Q: What does rSCAN give for Pb2ZrTiS6 [Amm2, No. 38]?
A: The calculated band gap is 0.7 eV.

Q: What does HSE06@PBE give for a sheet of WMoS2Te2?
A: The calculated band gap is 1.7 eV.

Task: estimate the DFT (LDA) result for GaSc2BN4 [P3m1].
Answer: calculated band gap 2.1 eV

Q: What does DFT-r2SCAN give for Co2InAs [P21, No. 4] (on the lattice of Co2InSb)?
A: The calculated band gap is 0.0 eV.

Q: What does DFT-HSE06 give for ordered AlP0.5Sb0.5 [R3m, No. 160] (at 2 GPa)?
A: The calculated band gap is 1.0 eV.

Task: estimate the HSE06@PBE result for MgHfSi2O7 [C2].
Answer: calculated band gap 6.6 eV

Task: estimate the PBE0@PBE result for ordered Cd0.25Zn0.75O [Amm2, No. 38] (on the lattice of MgZn3O4).
Answer: calculated band gap 2.7 eV
Experimentally, Cd0.25Zn0.75O (alloy, P63mc) has a band gap of 2.46 eV (film, near-band-edge luminescence).

Task: estimate the HSE06@PBE result for SnHfSiO6 [P2, No. 3] (+2% uniaxial strain along [010]).
Answer: calculated band gap 5.2 eV